Simulation summary

YSc2N3 (space group C2/c) was studied in r2SCAN meta-GGA, where its a-axis lattice constant equals 5.695 Å, its unit cell dimension b equals 9.874 Å, its unit-cell parameter c equals 5.682 Å and its angle β between the conventional lattice vectors a and c equals 109.3 deg.

Within DFT (PBE), tetragonal palladium(II) fluoride(001) surface (3.5 Å film) is found to have a surface formation energy of 0.54 J m⁻².

A neutral Se-on-Te antisite defect (Se_{Te}) (site 2 of 2) in trigonal Pt3SSe3Te2 (space group P3m1) (36-atom cell, from the pure elements) was studied in DFT (PBE) (remark: doubtful: it includes the strain energy of another functional's geometry), where its energy of formation equals -0.44 eV.

Within DFT (PBEsol), a Bi-on-Se substitution (Bi_{Se}) (site 5 of 5) in trigonal Hg3Zn3Se5Te (space group P3m1) (6.67% Bi) is found to have a theoretical ε(lowest unoccupied) − ε(highest occupied) of 0.000 eV.

Within HSE06@PBE, tetragonal hafnium oxide(100) surface (9.0 Å film) is found to have a theoretical band gap E_g of 4.76 eV. In the lab, bulk HfO2 (phase not stated) shows a band gap of 5.8 eV (approximate).

The (100) surface of Cu2Sb-type MnAlGe (space group P4/nmm) (5.8 Å film) was studied in DFT (PBEsol), where its near-Fermi-level density of states (DOS, window half-width ≈ 0.2 eV) equals 0.797 states/eV per atom and its maximum local spin moment equals 2.416 Bohr magnetons.

Within MACE-MPA-0 (machine-learned potential), a Cl-on-C substitution (Cl_{C}) (site 1 of 3) in rhombohedral Ta4C3 (space group R3m) (1 in 12) is found to have a substitutional energy of 3.86 eV.

Neutral interstitial Ta (Ta_{i}) in tetragonal TaAsO5 (space group P4/nmm) (28-atom cell, from the pure elements) was studied in DFT (PBEsol) (remark: doubtful: it includes the strain energy of another functional's geometry), where its energy of formation equals -1.12 eV.

Within PBE0@PBE, a sheet of Janus SnSSe (space group P3m1) (3 layers) is found to have a theoretical band gap E_g of 1.97 eV. Measurements on SnSSe (alloy, P-3m1) find a band gap of 1.59 eV (nanostructure, diffuse reflectance).

Within DFT (PBE), B2 IrAl (space group Pm-3m) (remark: doubtful) is found to have a near-Fermi-level density of states (DOS, window half-width ≈ 0.4 eV) of 0.258 states/eV per atom.

Within r2SCAN meta-GGA, a 2D form of Sn2RhVTe6 is found to have a conduction band minimum below the vacuum level of 4.82 eV.

Within PET-OMat-S (machine-learned potential), tetragonal NiCu (space group P4/nmm) is found to have a formation enthalpy of 0.01 eV atom⁻¹.